DFT results

Formula, Symmetry, System, measured, Functional, Remark, Result
CsB3S5, P1, +1.5% uniaxial strain along [100], -, HSE, -, volume 24.3 Å³/atom
ordered Ba0.5Sr0.5O2, C2/m, under 16 GPa, -, HSE, -, onset of strong absorption (10 per μm) 8.093 eV; reflectance at 589 nm 9.799 %; refractive index at 589 nm 1.911; extinction coefficient at 589 nm 0.000; refractive index at 193 nm 2.114; extinction coefficient at 193 nm 0.054
GaAl5P4N2, Cm, -, -, GGA-PBEsol, -, formation energy -0.60 eV/atom
SbAs3Se6, P2_1/m, -, -, PET-OMAD-S+D3(BJ) (machine-learned potential), -, bulk modulus 42 GPa
KMgBiI6, P312, +0.5% equibiaxial strain in (0001), -, HSE, -, computed band gap 3.60 eV
C4H20Cl6Ir2O6, P-1, +1.5% [100] uniaxial strain, "C4H20Cl6Ir2O6 (P-1): a = 7.144, b = 7.488, c = 8.636 Å (single crystal, 100 K, single-crystal X-ray diffraction, on the paper's own axes)", HSE06+D3, -, lattice constant a 7.233 Å; lattice constant b 7.420 Å; lattice constant c 8.546 Å; density 2.977 g/cm³; mean distance to the nearest neighbour 1.286 Å; shortest distance from C to its first shell of neighbours 1.080 Å
AuCuO2, R-3m, -, -, MACE-MPA-0 (machine-learned potential), -, formation energy -0.18 eV/atom
SrSi4O9, P-6c2, -, -, LAK, -, hole mass (harmonic mean over directions) 2.010 m_e
TiNiCu4Al2, Pmmm, +2% equibiaxial strain in (010), -, r²SCAN, doubtful, longest distance from Cu to its first shell of neighbours 2.826 Å
In7N2P5, I-4m2, -, -, PET-OMat-S (machine-learned potential), without LO-TO splitting, highest zone-center phonon frequency 417 cm-1
LuMn2B6, Immm, -, -, GGA-PBEsol, -, density of states within about 0.2 eV of the Fermi level 0.403 states/eV per atom; spin polarisation near the Fermi level 16.69 %; largest spin moment on one atom 0.551 μB
CaRhFeAsP, Imm2, applied [010]–[001] shear of +1.5%, -, mBEEF, -, density of states within about 0.2 eV of the Fermi level 0.378 states/eV per atom; energy relative to the unstrained cell 0.388 meV/atom; shear stress 0.514 GPa
Mn4Co3Pd, P4/mmm, -, -, PET-OMat-S (machine-learned potential), -, bulk modulus 194 GPa
PdPtAgZn, I4/mmm, -, -, vdW-DF2, -, volume 17.3 Å³/atom
Co2Ir4GaAl, P4/mmm, -, -, GGA-PBEsol, -, bulk modulus 262 GPa
Co3Ni, P63/mmc, at 8 GPa, -, DFT-LDA, -, net magnetic moment 1.33 μB/atom
kaliochalcite (KH3Cu2S2O10), -, -, -, LDA+U, -, net magnetic moment 0.11 μB/atom
Ti3Te, Pm-3n, -1% [001] uniaxial strain, -, MS-PBEl, -, "density of states within about 0.2 eV of the Fermi level 1.448 states/eV per atom; energy relative to the unstrained cell 1.183 meV/atom; uniaxial stress, positive in tension -2.018 GPa"
RuAl3, P6_3/mmc, -2% equibiaxial strain in (11-20), -, GGA-PBEsol, -, volume 14.8 Å³/atom
CoSnBiSb, Pm, -, -, GGA-PBEsol, -, mean distance from the Co site to its 4 nearest neighbours 2.496 Å
PtCo3Al4, P4/mmm, +1.5% [110] uniaxial strain, -, HSE, -, computed band gap 0.00 eV
Hf3Zr3CoSb2, P-62m, -, -, PET-OMat-S (machine-learned potential), -, lowest optical phonon at the zone centre (negative if imaginary) 82.40 cm⁻¹
HfBr2I2, Cmmm, -, -, DFT-LDA, -, computed smallest direct gap 0.853 eV
In5P2As2Sb, C2, -, -, GFN1-xTB (tight binding), -, lowest optical phonon at the zone centre (negative if imaginary) 31.76 cm⁻¹
Cs4Sn2Cl4IBr3, Amm2, -, -, MGGAC, -, hole mass (harmonic mean over directions) 0.258 m_e; median energy of the optical transitions 7.046 eV
InGeP, P3m1, +0.75% equibiaxial strain in (0001), -, HSE, -, strain normal to the (0001) plane -0.286 %
Y2AsSb, P-3m1, -, -, HSE, doubtful: it includes the strain energy of another functional's geometry, formation energy -1.53 eV/atom
Ti5RuFe4, P4/mmm, -, -, GGA-PBEsol, -, density of states within about 0.2 eV of the Fermi level 0.336 states/eV per atom
ScBi3Sb2Te9, P3m1, -, -, vdW-DF2, -, volume 38.3 Å³/atom
KSeO4, P-1, -, -, optB88-vdW, doubtful: it relaxed to a cell whose proportions differ from the given one's by over 8%, volume 16.1 Å³/atom
Cr2Se3, P-31c, -, -, vdW-DF2, -, net magnetic moment 1.20 μB/atom
CaMg5As4, P-3m1, -, -, r²SCAN, -, volume 22.2 Å³/atom